With HSE06, we obtain for BiCs₃O in Cm, no. 8 a computed band gap of 1.08 eV. With HSE06, we obtain for InMgAsTe in P-3m1, no. 164 a computed band gap of 0.00 eV. Calculations on zircon-type VLuO₄ with G0W0 with spin-orbit coupling yield a computed band gap of 5.11 eV. When it is measured, the band gap is 3.76 eV (optical absorption). With DD-RSH-CAM, we obtain for B₁₀O₉N₄ in P-62m, no. 189 a computed band gap of 8.12 eV. With r2SCAN, we obtain for ordered Sc₀.₁₂₅Ga₀.₈₇₅N in Cm, no. 8 a computed band gap of 2.57 eV. With r²SCAN+rVV10, we obtain for Sn₂Sr₃Se₅ in C2/m, no. 12 a computed band gap of 1.79 eV. Calculations on ScSr₂AsO₆ in Fm-3m, no. 225 with HSE06 yield a computed band gap of 5.22 eV. Calculations on NaSr4YAlCm(BO3)6 in P1 with r2SCAN yield a computed band gap of 4.32 eV. With r2SCAN, we obtain for Al₂Co in Fd-3m, no. 227 a computed band gap of 0.00 eV. With r²SCAN+rVV10, we obtain for VK₂SbS₅ in Pnma, no. 62 a computed band gap of 1.68 eV. With r2SCAN, we obtain for Ce₂Si₃ in Imm2, no. 44 a computed band gap of 0.00 eV. With B3LYP, we obtain for Ca₁₅SnC₁₆N₃₂ in R-3m, no. 166 a computed band gap of 4.31 eV. With HSE06, we obtain for BaCN₂ in I4/mcm, no. 140 a computed band gap of 3.86 eV. With DD-r²SCANH with spin-orbit coupling, we obtain for YVO4 in I41/amd a computed band gap of 5.56 eV. Experimentally, it has a band gap of 3.8 eV. Calculations on BiRbSe₂ in P6₃/mmc, no. 194 with HSE06 yield a computed band gap of 1.67 eV. With HSE06, we obtain for Nb₄O₁₁ in P1, no. 1 a computed band gap of 3.56 eV.